Simulation summary

Compound & Symmetry & Case & Functional & Remark & Result & measured \\
\hline
cesium cobalt trichloride & P6$_{3}$/mmc, no. 194 & biaxially strained by +2.25% in the (0001) plane & MACE-MPA-0 (machine-learned potential) & - & atomic volume 29.5 Å3/atom & unstrained CsCoCl3 (P63/mmc): volume 27.09 Å³/atom (diffraction) \\
Sr$_{2}$NiPdSe$_{4}$ & C2/m, no. 12 & - & PBEsol & - & formation energy -1.07 eV/atom & - \\
ScSiO & R$\bar{3}$m, no. 166 & - & MS1 & - & atomic volume 14.9 Å3/atom & - \\
La$_{3}$Zn$_{4}$Si$_{2}$ & P$\bar{6}$2m, no. 189 & at the lattice parameters of Sc$_{3}$Zn$_{4}$Si$_{2}$ & r²SCAN & - & elastic constant C$_{33}$ 294.0 GPa; elastic constant C$_{44}$ 117.7 GPa; ν$_{VRH}$ 0.351; longitudinal sound speed in the polycrystalline material 5.570 km/s; polycrystalline shear wave velocity 2.670 km/s; elastic Debye temperature θ$_{D}$ 351.7 K & - \\
Ta2Pd2AlIn & P-4m2 & - & LDA & - & formation energy -0.20 eV/atom & - \\
HfSSe & P2, no. 3 & - & rev-vdW-DF2 & doubtful: it relaxed to a cell whose proportions differ from the given one's by over 8% & bulk elastic modulus 21 GPa & - \\
Zr3TiO8 & P-43m & -1.2% biaxial strain in the (001) plane & MACE-MPA-0 (machine-learned potential) & - & energy difference ΔE with respect to the unstrained lattice 3.927 meV per atom; mean in-plane stress (negative in compression) -4.665 GPa & - \\
BeCd$_{3}$S$_{2}$Se$_{2}$ & R3m, no. 160 & - & PBEsol & - & atomic volume 23.7 Å3/atom & - \\